(10$\bar{1}$0)-oriented 1T-IrTe$_2$ surface, 6.8 Å film / optB88-vdW / work function: 4.81 eV; vs expt.: IrTe2 (P-3m1): work function 5.3 eV (single crystal, (001) face, 298 K, photoemission secondary-electron edge)
(111)-oriented fluorite CdF$_2$ surface, 15.8 Å film / HSE06@PBE / ionization potential: 9.96 eV; vs expt.: CdF2 (Fm-3m): ionisation energy 11.7 eV (photoemission threshold, Ar-sputtered and annealed surface, UPS)
(11$\bar{2}$0)-oriented Ti$_3$AlN$_4$ surface (P3m1), 8.0 Å film / rev-vdW-DF2 / work function: 3.71 eV
LiFeP (P4/nmm), Pt substituting for Fe, 1 in 8 / DFT-r2SCAN / substitution energy: -0.64 eV